compound  symmetry  case  functional  remark  volume [Å³ per atom]  experiment
orthorhombic PtNiGe$_2$  Pmc2$_1$, #26  +1% uniaxial strain along [100]  PBE  -  15  -
trigonal Zn$_2$PCl  P3m1, #156  -  LDA  -  21  -
gallium arsenide  -  -1% uniaxial strain along [111]  vdW-DF-cx  -  23  unstrained GaAs (F-43m): volume 22.59 Å³/atom (diffraction)
trigonal Cd$_3$PAs  P3m1, #156  at 2 GPa  CHGNet 0.3.0 (machine-learned potential)  -  23  -
hexagonal InAlGe  P6$_3$/mmc, #194  -  PBE  doubtful: it relaxed to a cell whose proportions differ from the given one's by over 8%  24  -
tetragonal PbGeSe$_2$  P4mm, #99  -  rVV10  -  28  -
FeNiO2  P3m1  -  PBE  -  10  -
orthorhombic ordered W$_{0.75}$Mo$_{0.25}$S$_{1.5}$Se$_{0.5}$  Imm2, #44  -2% biaxial strain in the (010) plane  GFN1-xTB (tight binding)  -  17  -